Computed values

Compound & Space group & Functional & Remark & Result & experiment \\
\hline
C40 chromium disilicide & - & PET-OMAD-S (machine-learned potential) & - & C$_{44}$ 129.4 GPa; Voigt-Reuss-Hill Poisson ratio ν$_{VRH}$ 0.214; longitudinal sound velocity v$_l$ (polycrystalline) 8.704 km s⁻¹; S-wave velocity of the polycrystalline material 5.248 km s⁻¹; Debye temperature (elastic) 763.3 K & C44 = 149.1 GPa (single crystal), Poisson's ratio = 0.18, Debye temperature = 793 K (single crystal, from elastic constants, from the single-crystal elastic constants of Nakamura) \\
Ag2ZnSnTe4 & I-4 & PET-OMat-S (machine-learned potential) & - & C$_{44}$ 20.00 GPa; Voigt-Reuss-Hill Poisson ratio ν$_{VRH}$ 0.333; longitudinal sound velocity v$_l$ (polycrystalline) 3.148 km s⁻¹; S-wave velocity of the polycrystalline material 1.575 km s⁻¹; Debye temperature (elastic) 163.7 K & - \\
SbAlO2S & P4mm & DFT (LDA) & doubtful: the cell is unstable against strain in DFT & C$_{44}$ 6.37 GPa; Voigt-Reuss-Hill Poisson ratio ν$_{VRH}$ 0.370 & - \\
GaAl4N5 & I4/m & PET-OMat-S+D3(BJ) (machine-learned potential) & - & C$_{44}$ 255.3 GPa; Voigt-Reuss-Hill Poisson ratio ν$_{VRH}$ 0.199; longitudinal sound velocity v$_l$ (polycrystalline) 10.23 km s⁻¹; S-wave velocity of the polycrystalline material 6.272 km s⁻¹; Debye temperature (elastic) 1011 K & - \\
AlCuNiZr & F$\bar{4}$3m, No. 216 & DFT-PBEsol & - & C$_{44}$ 62.70 GPa; Voigt-Reuss-Hill Poisson ratio ν$_{VRH}$ 0.348; longitudinal sound velocity v$_l$ (polycrystalline) 5.646 km s⁻¹; S-wave velocity of the polycrystalline material 2.722 km s⁻¹; Debye temperature (elastic) 375.6 K & - \\
TaCaN$_2$ & R$\bar{3}$m, No. 166 & PET-OMat-S (machine-learned potential) & - & C$_{44}$ 138.2 GPa; Voigt-Reuss-Hill Poisson ratio ν$_{VRH}$ 0.207; longitudinal sound velocity v$_l$ (polycrystalline) 6.624 km s⁻¹; S-wave velocity of the polycrystalline material 4.026 km s⁻¹; Debye temperature (elastic) 575.1 K & - \\
Al$_3$Cu$_4$W & P4/mmm, No. 123 & PET-OMat-S (machine-learned potential) & - & C$_{44}$ 77.43 GPa; Voigt-Reuss-Hill Poisson ratio ν$_{VRH}$ 0.349; longitudinal sound velocity v$_l$ (polycrystalline) 4.978 km s⁻¹; S-wave velocity of the polycrystalline material 2.400 km s⁻¹; Debye temperature (elastic) 338.8 K & - \\
Ag$_2$CaSr & Fm$\bar{3}$m, No. 225 & DFT-PBEsol & - & C$_{44}$ 18.14 GPa; free-carrier plasma energy averaged over all directions 5.658 eV; ρ$_{0λ}$ averaged over transport directions 10.70 10⁻¹⁶ Ω m²; Voigt-Reuss-Hill Poisson ratio ν$_{VRH}$ 0.308; longitudinal sound velocity v$_l$ (polycrystalline) 3.290 km s⁻¹; S-wave velocity of the polycrystalline material 1.732 km s⁻¹ & - \\
ScCuSe2 & P-421m & MACE-MPA-0 (machine-learned potential) & - & C$_{44}$ 33.49 GPa; Voigt-Reuss-Hill Poisson ratio ν$_{VRH}$ 0.286; longitudinal sound velocity v$_l$ (polycrystalline) 4.405 km s⁻¹; S-wave velocity of the polycrystalline material 2.413 km s⁻¹; Debye temperature (elastic) 293.1 K & - \\
AgCsS & P6$_3$/mmc, No. 194 & PET-OMAD-S (machine-learned potential) & - & C$_{44}$ 15.73 GPa; Voigt-Reuss-Hill Poisson ratio ν$_{VRH}$ 0.270; longitudinal sound velocity v$_l$ (polycrystalline) 3.368 km s⁻¹; S-wave velocity of the polycrystalline material 1.891 km s⁻¹; Debye temperature (elastic) 206.2 K & - \\
Pd$_3$LiCa$_8$ & P422, No. 89 & MACE-MPA-0 (machine-learned potential) & - & C$_{44}$ 11.84 GPa; Voigt-Reuss-Hill Poisson ratio ν$_{VRH}$ 0.286; longitudinal sound velocity v$_l$ (polycrystalline) 3.938 km s⁻¹; S-wave velocity of the polycrystalline material 2.155 km s⁻¹; Debye temperature (elastic) 231.5 K & - \\
SnAu$_2$MgCa & I$\bar{4}$m2, No. 119 & SevenNet-0 (machine-learned potential) & - & C$_{44}$ 8.96 GPa; Voigt-Reuss-Hill Poisson ratio ν$_{VRH}$ 0.423 & - \\
Ga$_2$CaTe$_4$ & P$\bar{4}$2m, No. 111 & PET-OMat-S (machine-learned potential) & - & C$_{44}$ 0.39 GPa; Voigt-Reuss-Hill Poisson ratio ν$_{VRH}$ 0.427 & - \\
GaCuPdIr & F$\bar{4}$3m, No. 216 & hybrid DFT (HSE06) & - & C$_{44}$ 105.8 GPa; Voigt-Reuss-Hill Poisson ratio ν$_{VRH}$ 0.337; longitudinal sound velocity v$_l$ (polycrystalline) 4.817 km s⁻¹; S-wave velocity of the polycrystalline material 2.391 km s⁻¹; Debye temperature (elastic) 335.5 K & - \\
ZnInGaS4 & I-4 & MACE-MPA-0 (machine-learned potential) & - & C$_{44}$ 30.13 GPa; maximum phonon frequency at Γ (simulation cell) 321.3 cm⁻¹; Voigt-Reuss-Hill Poisson ratio ν$_{VRH}$ 0.268; longitudinal sound velocity v$_l$ (polycrystalline) 4.396 km s⁻¹; S-wave velocity of the polycrystalline material 2.476 km s⁻¹; Debye temperature (elastic) 287.0 K & - \\
Li2MgZn & Fm-3m & vdW-DF-cx & - & C$_{44}$ 45.78 GPa; Voigt-Reuss-Hill Poisson ratio ν$_{VRH}$ 0.255 & - \\
alpha-silver aluminum oxide & - & DFT (r2SCAN) & - & C$_{44}$ 17.80 GPa; Voigt-Reuss-Hill Poisson ratio ν$_{VRH}$ 0.336 & - \\
HgIn2Se2 & R-3m & PET-OMAD-S (machine-learned potential) & doubtful: it relaxed to a cell whose proportions differ from the given one's by over 8% & C$_{44}$ 5.41 GPa; Voigt-Reuss-Hill Poisson ratio ν$_{VRH}$ 0.256; longitudinal sound velocity v$_l$ (polycrystalline) 2.092 km s⁻¹; S-wave velocity of the polycrystalline material 1.198 km s⁻¹; Debye temperature (elastic) 127.3 K & - \\
V2CGe & R-3m & SevenNet-0 (machine-learned potential) & doubtful: the cell is unstable against strain in DFT & C$_{44}$ 47.44 GPa; Voigt-Reuss-Hill Poisson ratio ν$_{VRH}$ 0.392; longitudinal sound velocity v$_l$ (polycrystalline) 5.975 km s⁻¹; S-wave velocity of the polycrystalline material 2.519 km s⁻¹; Debye temperature (elastic) 370.3 K & - \\
ZnMg$_6$Se$_3$Te$_4$ & R3m, No. 160 & PET-MAD-S 1.6 (machine-learned potential) & - & C$_{44}$ 13.43 GPa; Voigt-Reuss-Hill Poisson ratio ν$_{VRH}$ 0.329; longitudinal sound velocity v$_l$ (polycrystalline) 4.061 km s⁻¹; S-wave velocity of the polycrystalline material 2.052 km s⁻¹; Debye temperature (elastic) 221.1 K & - \\
PtRu$_2$Ta & I$\bar{4}$m2, No. 119 & MACE-MPA-0 (machine-learned potential) & - & C$_{44}$ 166.2 GPa; Voigt-Reuss-Hill Poisson ratio ν$_{VRH}$ 0.293; longitudinal sound velocity v$_l$ (polycrystalline) 5.391 km s⁻¹; S-wave velocity of the polycrystalline material 2.919 km s⁻¹; Debye temperature (elastic) 391.5 K & - \\
MgBa$_4$Te$_5$ & R$\bar{3}$m, No. 166 & PET-OMAD-S+D3(BJ) (machine-learned potential) & - & C$_{44}$ 30.69 GPa; Voigt-Reuss-Hill Poisson ratio ν$_{VRH}$ 0.289; longitudinal sound velocity v$_l$ (polycrystalline) 3.378 km s⁻¹; S-wave velocity of the polycrystalline material 1.839 km s⁻¹; Debye temperature (elastic) 184.1 K & - \\
AgRhCa$_2$N & P4/mmm, No. 123 & PET-OMat-S (machine-learned potential) & - & C$_{44}$ 28.63 GPa; Voigt-Reuss-Hill Poisson ratio ν$_{VRH}$ 0.269; longitudinal sound velocity v$_l$ (polycrystalline) 4.930 km s⁻¹; S-wave velocity of the polycrystalline material 2.771 km s⁻¹; Debye temperature (elastic) 340.4 K & - \\
Ga$_3$MgCa & I$\bar{4}$m2, No. 119 & PET-OMat-S (machine-learned potential) & - & C$_{44}$ 31.60 GPa; Voigt-Reuss-Hill Poisson ratio ν$_{VRH}$ 0.247; longitudinal sound velocity v$_l$ (polycrystalline) 4.526 km s⁻¹; S-wave velocity of the polycrystalline material 2.624 km s⁻¹; Debye temperature (elastic) 312.7 K & - \\
SnPb$_2$Se$_3$ & P$\bar{3}$m1, No. 164 & PET-OMAD-S (machine-learned potential) & - & C$_{44}$ 41.66 GPa; Voigt-Reuss-Hill Poisson ratio ν$_{VRH}$ 0.297; longitudinal sound velocity v$_l$ (polycrystalline) 3.159 km s⁻¹; S-wave velocity of the polycrystalline material 1.696 km s⁻¹; Debye temperature (elastic) 186.3 K & - \\
GaIrHfMg & F$\bar{4}$3m, No. 216 & hybrid DFT (HSE06) & - & C$_{44}$ 83.05 GPa; Voigt-Reuss-Hill Poisson ratio ν$_{VRH}$ 0.355 & - \\
TlMgKF$_4$ & I4mm, No. 107 & SevenNet-l3i5 (machine-learned potential) & - & C$_{44}$ 11.71 GPa; Voigt-Reuss-Hill Poisson ratio ν$_{VRH}$ 0.291; longitudinal sound velocity v$_l$ (polycrystalline) 3.561 km s⁻¹; S-wave velocity of the polycrystalline material 1.932 km s⁻¹; Debye temperature (elastic) 252.9 K & - \\
Ti$_4$N$_3$ & I4/mmm, No. 139 & PET-MAD-S 1.6 (machine-learned potential) & - & C$_{44}$ 129.8 GPa; Voigt-Reuss-Hill Poisson ratio ν$_{VRH}$ 0.234; longitudinal sound velocity v$_l$ (polycrystalline) 8.807 km s⁻¹; S-wave velocity of the polycrystalline material 5.187 km s⁻¹; Debye temperature (elastic) 776.3 K & - \\
IrNaS$_2$ & R$\bar{3}$m, No. 166 & MACE-MPA-0+D3(BJ) (machine-learned potential) & - & C$_{44}$ 35.69 GPa; Voigt-Reuss-Hill Poisson ratio ν$_{VRH}$ 0.262; longitudinal sound velocity v$_l$ (polycrystalline) 4.519 km s⁻¹; S-wave velocity of the polycrystalline material 2.564 km s⁻¹; Debye temperature (elastic) 330.0 K & - \\
TiAu5 & P-62m & hybrid DFT (HSE06) & - & C$_{44}$ 29.07 GPa; Voigt-Reuss-Hill Poisson ratio ν$_{VRH}$ 0.382; longitudinal sound velocity v$_l$ (polycrystalline) 3.520 km s⁻¹; S-wave velocity of the polycrystalline material 1.537 km s⁻¹; Debye temperature (elastic) 200.5 K & - \\
Ga$_4$HgAs$_4$S & R3m, No. 160 & PET-OMAD-S (machine-learned potential) & - & C$_{44}$ 28.74 GPa; Voigt-Reuss-Hill Poisson ratio ν$_{VRH}$ 0.277; longitudinal sound velocity v$_l$ (polycrystalline) 4.258 km s⁻¹; S-wave velocity of the polycrystalline material 2.365 km s⁻¹; Debye temperature (elastic) 275.1 K & - \\
Zn2SCl2 & P-3m1 & PET-OMat-S+D3(BJ) (machine-learned potential) & - & C$_{44}$ 11.53 GPa; Voigt-Reuss-Hill Poisson ratio ν$_{VRH}$ 0.274 & - \\